Q: What does r2SCAN give for Eu substituting for La in NaLaS2O8 (space group P-1) (1 in 4)?
A: The substitution energy is 2.0 eV.

Q: What does r2SCAN give for Ru-site Ni (Ni_Ru) in tetragonal Sc4RuPd3 (space group P4/mmm, no. 123) (1-in-4 replacement)?
A: The substitution energy is 0.7 eV.

Task: estimate the HISS result for orthorhombic LaZn4(110) surface (space group Cmcm, no. 63) (21.3 Å thick film) (remark: doubtful).
Answer: electronic DOS in a window of about ±0.2 eV centered on the Fermi energy 0.442 states/eV per atom

Task: estimate the r2SCAN result for monoclinic Ti4InN (space group P2_1/m, no. 11).
Answer: electronic DOS in a window of about ±0.4 eV centered on the Fermi energy 0.833 states/eV per atom

Q: What does HSEsol+SOC give for orthorhombic CaMgGe(001) surface (space group Pnma, no. 62) (16.6 Å thick film)?
A: The computed smallest valence-to-conduction band gap at the same k-point is 0.359 eV.

Task: estimate the MS-PBEl result for a neutral W-on-Mo antisite (14-fold site) in Ta3WMo2N4 (space group P4mm) (40-atom cell).
Answer: electronic DOS in a window of about ±0.4 eV centered on the Fermi energy 0.314 states/eV per atom

Task: estimate the r2SCAN result for orthorhombic NbNiAs(001) surface (space group Pnma, no. 62) (14.4 Å thick film).
Answer: E_surf 1.8 J m-2

Task: estimate the r2SCAN+SOC result for a neutral vacant Mg site (Va_Mg) (next to 3 Au, 5 Ca and 4 Mg) in monoclinic Ca2Mg3Au2Ga (space group Cm, no. 8) (48-atom supercell).
Answer: electronic DOS in a window of about ±0.4 eV centered on the Fermi energy 0.457 states/eV per atom

Task: estimate the HSE06 result for a (100) thin film of Zr2ZnAl (thickness ≈ 11 Å, indexed as {110} in the underlying tetragonal cell, Tl substituted for the outermost Al).
Answer: computed band gap Eg 0.0 eV

Task: estimate the MGGAC result for In-site Ru (Ru_In) in cubic AuIn2 (space group Fm-3m, no. 225) (Ru doping level: 6.25%).
Answer: electronic DOS in a window of about ±0.4 eV centered on the Fermi energy 0.428 states/eV per atom

Q: What does rVV10 give for Sb2S3 (space group P21/c)?
A: The average volume per atom is 27 Å³/atom.
Experiment gives Sb2S3 (Pnma) a volume of 24.25 Å³/atom (diffraction).

Task: estimate the HSE06 result for trigonal KBiS2(10-10) surface (space group P-3m1, no. 164) (14.0 Å thick film).
Answer: conduction band minimum below the vacuum level 3.3 eV